DFT results

According to HSE06+D3, YAuGe (#186) has a heat of formation of -0.99 eV/atom. At the G0W0 and the Wannier-Mott model, for the lowest exciton, which may be dark or indirect level, ScSI (#59) (on the r2SCAN+rVV10 structure) (remark: estimated for the indirect exciton, with the direct one at 3.33 eV, and with the binding by the Wannier–Mott model) shows a computed Eg,opt of 3.23 eV. According to B3LYP, Tl2Cu2SnS4 (#72) (on the r2SCAN structure) has a computed energy band gap of 1.44 eV. In experiments on it, the band gap is 1.4 eV (powder). According to r2SCAN0, 1T-PtS2 (on the r2SCAN+rVV10 structure) has a computed energy band gap of 1.97 eV. When PtS2 (P-3m1) is measured, the band gap is 0.95 eV. At the B3LYP level, zinc-blende AlP (F-43m) shows an a-axis length of 5.518 Å. Experimentally, it has a = 5.451 Å (sphalerite, 298 K). At the r²SCAN level, chalcopyrite CuGaTe2 (I-42d) shows an isotropic shear modulus of 28.2 GPa, a Young's modulus (isotropic average) of 72.1 GPa, an isotropic Poisson ratio ν of 0.280, a C11 of 79.0 GPa, a C12 of 42.4 GPa and a C13 of 42.5 GPa. Experiment gives CuGaTe2 (I-42d) a Young's modulus of 60.4 GPa (chalcopyrite, ultrasound). According to r2SCAN+rVV10, α-BeH2 (#72) has a mean atomic volume of 7.7 Å^3/atom. Experiment gives it a volume of 8.09 Å³/atom (diffraction). According to PBE0, CdCl2-type CoCl2 (R-3m) has an ion-clamped dielectric constant of 2.95. According to optB86b-vdW, orthorhombic InVO4 has a compression modulus of 80 GPa. As measured, it has a bulk modulus of 69 GPa (powder, synchrotron X-ray diffraction in a diamond-anvil cell). According to vdW-DF-cx, skutterudite CoP3 has a heat of formation of -0.57 eV/atom. When CoP3 (Im-3) is measured, the formation enthalpy is -48.9 kcal/mol (298 K). According to PBE0, Eu2O2(SO4) (C2/c) has a magnetization M of 1.33 μB/atom. According to HSEsol, Cr5Ge3 (#140) has a spin contribution to the Cr magnetic moment of 3.46 μ_B. According to revPBE+D3, alpha-MoSi2 (#139) has a mean atomic volume of 12.8 Å^3/atom. Experiment gives it a volume of 13.42 Å³/atom (diffraction). At the r2SCAN+rVV10 level, NaNO2 (Imm2) (remark: the highest polar mode's) shows a Γ-point TO mode frequency of 1367 1/cm. According to HSEsol, BaCuSeF (#129) has an a-axis length of 4.185 Å and a length of lattice vector c of 9.045 Å. Experiment gives it a = 4.239, c = 9.122 Å. According to r2SCAN+D3, 2H-MoSe2 (#194) (remark: of the electrons alone, at long wavelengths) has an index of refraction (n) of 3.61 and a birefringence magnitude of 1.37. In experiments on it, the refractive index is 4.83 (2H, at 750 nm, Kramers-Kronig reflectivity) and the size of the birefringence is 1.44 (layered, uniaxial, at 1550 nm, optically negative, spectroscopic ellipsometry). According to HSEsol, rhombohedral B4C (R-3m) has a heat of formation of -0.03 eV/atom. Experiment gives it a formation enthalpy of -17.1 kcal/mol (298 K). According to r²SCAN, orthorhombic perovskite NaOsO3 has a compression modulus of 169 GPa. Experiment gives it a bulk modulus of 152 GPa (orthorhombic perovskite, synchrotron XRD compression to 41 GPa). According to BLYP, CsVO3 (#57) (remark: it relaxed far from the starting structure) has an a-axis length of 6.185 Å, a lattice parameter b of 14.064 Å and a length of lattice vector c of 5.751 Å. Experimentally, it has a = 5.393, b = 12.249, c = 5.786 Å (diffraction, on the paper's own axes). At the AM05 level, chalcopyrite CdSnAs2 (I-42d) shows an a-axis length of 6.121 Å and a length of lattice vector c of 12.025 Å. When CdSnAs2 (I-42d) is measured, a = 6.09, c = 11.94 Å. According to vdW-DF-cx, PbVO2(SeO3)F (Pbca) has an a-axis length of 8.140 Å, a lattice parameter b of 12.912 Å and a length of lattice vector c of 9.800 Å. In the lab, PbVO2(SeO3)F (Pbca) shows a = 8.147, b = 13.026, c = 9.812 Å (293 K, diffraction, on the paper's own axes). At the rev-vdW-DF2 level, PbFeO(BO3) (Pnma) (remark: in its own antiferromagnetic order) shows a magnetization M of 0.00 μB/atom. According to SCAN, OsGe2 (#12) has an a-axis length of 8.942 Å, a lattice parameter b of 3.093 Å, a length of lattice vector c of 7.650 Å and a unit-cell angle β of 119.13 deg. According to r2SCAN0, perovskite KCoF3 has a spin contribution to the Co magnetic moment of 2.66 μ_B. In experiments on it, the ordered moment is 3.33 μB (powder, for Co, neutron diffraction).